InBa2 [I4/mcm, #140] by PBEsol (remark: without LO-TO splitting) -> highest zone-center phonon 94 cm⁻¹
tetragonal TiPbO3 [P4mm, #99], (110)-plane biaxial strain: +1.5% by r2SCANh -> calculated smallest direct gap 3.875 eV
Pd2Pt2Co [I4mm, #107] by PBEsol -> transverse speed of sound in a polycrystal 2.408 km/s, elastic Debye temperature 333.5 K
CdLiSb [P63mc, #186] by PBEsol -> volume 23.6 Å³ per atom
AlNiRhTi [F-43m, #216] by HSE06 -> calculated band gap 0.00 eV
Ag3CuAl2 [Pm] by PBEsol -> phonon-limited resistivity at 300 K 7.0 μΩ cm
GaIn3Te4 [Cmcm, #63] by HISS -> electron effective mass 0.50 electron masses
Ga2CuLaAg [I-4m2, #119], constrained to the MgLaCuGa2 lattice by HSE06 -> calculated band gap 0.00 eV
InY5 [P4/mmm, #123] by vdW-DF2 -> density of states within about 0.2 eV of the Fermi level 1.367 states/eV per atom
B32 AlLi, (110)-plane biaxial strain: +1.5% by BLYP -> volume 17.0 Å³ per atom
Zr3Y [Pmm2, #25] by rMS-RPBEl -> calculated band gap 0.00 eV
AgZn2W [P4/mmm, #123] by PET-MAD-S 1.6 (machine-learned potential) -> elastic constant C11 276.1 GPa, elastic constant C12 31.98 GPa, elastic constant C13 97.28 GPa, elastic constant C33 144.0 GPa, elastic constant C44 54.34 GPa
PbSrF6 [R-3, #148], constrained to the BaPbF6 lattice by PBEsol -> lowest optical phonon at the zone centre (negative if imaginary) -47.12 cm⁻¹, mean electronic relative permittivity 2.674, long-wavelength refractive index (mean over directions) 1.635, birefringence (extraordinary less ordinary index) 0.085
Sc3LuN4 [P4/mmm, #123] by PBEsol -> elastic constant C33 423.5 GPa, elastic constant C44 162.0 GPa, Poisson's ratio (Hill average) 0.187, longitudinal speed of sound in a polycrystal 8.018 km/s, transverse speed of sound in a polycrystal 4.975 km/s, elastic Debye temperature 719.8 K
Li2NaRbTe2 [P4mm, #99] by DD-PBE0 -> calculated band gap 3.11 eV
Zn2HgMg2O5 [R3m, #160], P = 3 GPa by r2SCAN+D3(BJ) -> volume 12.3 Å³ per atom
Sb2Se2ICl [C2/m, #12] by MACE-MPA-0+D3(BJ) (machine-learned potential) -> volume 30.1 Å³ per atom
AlInPSb [R3m, #160] by PBEsol+D3(BJ) -> density of states within about 0.2 eV of the Fermi level 0.067 states/eV per atom
MgRb2CsBr5 [Immm, #71], (100)-plane biaxial strain: -1.5% by PBEsol -> static dielectric constant 7.1
BiFrF6 [R-3, #148] by PBEsol -> electron effective mass 1.03 electron masses
Ga3InP2Sb2 [C2, #5] by MACE-MPA-0 (machine-learned potential) (remark: without LO-TO splitting) -> highest zone-center phonon 331 cm⁻¹
L10 MnPt, +0.8% [001] uniaxial strain by PBEsol -> calculated band gap 0.00 eV; vs experiment: unstrained MnPt (P4/mmm): band gap = 0 eV (metallic, no gap)
Cu4Ti3Ge2 [P-62m, #189] by PBEsol -> density of states within about 0.2 eV of the Fermi level 0.480 states/eV per atom, shear modulus (Hill average) 79.62 GPa, Young's modulus (Hill average) 204.1 GPa, elastic constant C11 251.8 GPa, elastic constant C12 95.01 GPa, elastic constant C13 121.5 GPa
ZnAgSr2 [Amm2, #38] by MACE-MPA-0 (machine-learned potential) (remark: without LO-TO splitting) -> highest zone-center phonon 121 cm⁻¹
PtNiTa6 [Pm-3, #200] by BEEF-vdW -> bulk modulus 213 GPa
Ag2Au [Immm] by PBEsol -> volume 16.7 Å³ per atom
Al3ScSi2O10 [Pnn2, #34] by SevenNet-l3i5 (machine-learned potential) -> formation energy -2.99 eV per atom
Sr3CaS4 [Pm-3m] by SG4 -> static dielectric constant 12.8
Ta2Si [I4/mcm, #140] by HSE06 -> density of states within about 0.4 eV of the Fermi level 0.424 states/eV per atom
AlTa [P21/m, #11] by SCAN+rVV10 -> volume 16.3 Å³ per atom
Ga2LiCsS4 [I-4, #82] by PBEsol -> electron effective mass 0.34 electron masses
V4SiSnC2 [P-6m2, #187] by r²SCAN -> density 6.342 g/cm³, mean distance to the nearest neighbour 2.200 Å, lattice constant a 3.023 Å, lattice constant c 12.39 Å, mean distance from the Si site to its 12 nearest neighbours 2.775 Å